As measured, Si2Ti (Fddd) has a volume of 14.14 Å³/atom (diffraction). Within LDA, C40 Si$_{2}$Ti is found to have a volume of 13.6 Å³/atom. As measured, CaO (Fm-3m) at ambient pressure has a volume of 13.92 Å³/atom (300 K, diffraction). Within LDA, B1 CaO (at a pressure of 4 GPa) is found to have a volume of 12.7 Å³/atom. As measured, unstrained ZnGeP2 (I-42d) has a volume of 20.05 Å³/atom (diffraction). Within HSEsol+SOC, chalcopyrite ZnGeP2 in I-42d (+1% biaxial strain in the (110) plane) is found to have a volume of 19.9 Å³/atom. Within r²SCAN-L, LaCuAl6 in P4/mmm is found to have a volume of 19.0 Å³/atom. Within r2SCAN, BIn$_{3}$P$_{4}$ in P$\bar{4}$m2 is found to have a volume of 21.7 Å³/atom. Within r2SCAN, C$_{2}$N$_{2}$Ti$_{7}$Zr in Imm2 is found to have a volume of 13.2 Å³/atom. Within rVV10, Nb$_{3}$S$_{7}$SeSn in P3m1 is found to have a volume of 21.2 Å³/atom. When O2Ti (Pnma) at ambient pressure is measured, the volume is 11.43 Å³/atom (diffraction). Within rigid-ion Morse (force field), ramsdellite-type O$_{2}$Ti (at a pressure of 5 GPa) is found to have a volume of 11.0 Å³/atom. F$_{6}$K$_{2}$RuTi in Fm$\bar{3}$m was studied in SevenNet-0 (machine-learned potential), where its volume equals 15.4 Å³/atom. Within PBEsol, Ge$_{5}$Sn in Imm2 (biaxially strained by +3% in the (010) plane) is found to have a volume of 25.8 Å³/atom. Within AM05, Ir$_{2}$VZn in P4/mmm (biaxially strained by +2% in the (001) plane) is found to have a volume of 13.6 Å³/atom. In experiments on unstrained CdO (Fm-3m), the volume is 12.95 Å³/atom (diffraction). Within LDA, wurtzite CdO in P6$_{3}$mc (biaxially strained by +4.5% in the (10$\bar{1}$0) plane) is found to have a volume of 15.8 Å³/atom. DyP$_{2}$Ru$_{2}$ in I4/mmm was studied in SevenNet-0 (machine-learned potential), where its volume equals 15.8 Å³/atom. Within r2SCAN, AgLiNbO$_{6}$Ta in R3 is found to have a volume of 11.6 Å³/atom. Within PET-MAD-S 1.6 (machine-learned potential), AlNb$_{6}$W in Cmmm is found to have a volume of 17.6 Å³/atom. Within PBEsol, As$_{2}$Cd in I4$_{1}$22 is found to have a volume of 24.7 Å³/atom.